formula & functional & bulk elastic modulus [GPa] & experimental value \\
\hline
cubic perovskite strontium metasilicate & DFT (r2SCAN) & 229 & bulk modulus = 211 GPa (diamond-anvil cell P-V data) \\